Simulation summary

We ran PBE0@PBE on Al3InO6 (Pc) and found that its calculated bandgap is 5.98 eV.
We ran vdW-DF2 on trigonal ZrPI (P3m1) and found that its elastic stiffness c33 is 29.49 GPa, its elastic stiffness c44 is 5.49 GPa and its Poisson's ratio (Hill) is 0.266.
We ran GGA-PBE on trigonal ordered Mg0.5Zn0.5Te (P3m1) (under biaxial strain of +4.5% in the (11-20) plane) and found that its calculated smallest direct gap is 0.934 eV.
When SrBr2 (P42/mnm) (on the lattice of CaBr2) is calculated with HSE06@PBE, the calculated smallest direct gap is 5.983 eV.
When rhombohedral FePt (iron platinum) (R-3m) (non-spin-polarized) is calculated with GGA-PBEsol, the V/N is 12.7 Å³ per atom. Experiment gives FePt (P4/mmm) a volume of 13.80 Å³/atom (diffraction).
When hexagonal BN (boron nitride) (P-6m2) (under biaxial strain of +2% in the (0001) plane) is calculated with GFN1-xTB (tight binding), the V/N is 9.6 Å³ per atom. In the lab, unstrained BN (F-43m) shows a volume of 5.91 Å³/atom (diffraction).
When trigonal MgSn2SSe2 (P-3m1) is calculated with PET-OMat-S (machine-learned potential), the incompressibility is 56 GPa.
When Co2PtNi (C2/m) (+3.6% biaxial strain in the (001) plane) is calculated with EAM (force field), the V/N is 11.9 Å³ per atom.
We ran PET-OMAD-S (machine-learned potential) on Rb2TlBiCl6 (Fm-3m) and found that its V/N is 35.8 Å³ per atom.
We ran GGA-PBE on BaSnS2 (R-3m) and found that its V/N is 29.6 Å³ per atom. Experimentally, BaSnS2 (P21/c) has a volume of 28.57 Å³/atom (diffraction).
When cubic CsRbSbTlCl6 (F-43m) is calculated with PET-MAD-S 1.6 (machine-learned potential), the V/N is 35.6 Å³ per atom.
We ran GGA-PBEsol on CaCl2-type CaBr2 (Pnnm) (+0.5% uniaxial strain along [010]) and found that its m_e* is 0.78 m0.